Calculated properties

[GFN1-xTB (tight binding)] zinc-blende Si0.5Ge0.5, at 2 GPa (remark: without LO-TO splitting): highest phonon wavenumber at q = 0 (without LO–TO splitting) = 348 1/cm [observed: Si0.5Ge0.5 (diamond-type random alloy, Fd-3m): highest zone-centre phonon = 490 cm⁻¹ (film, 300 K, Raman scattering)]
[GGA-PBEsol] GaAl2PAs2 (P3m1), at 0.5 GPa (remark: without LO-TO splitting): highest phonon wavenumber at q = 0 (without LO–TO splitting) = 424 1/cm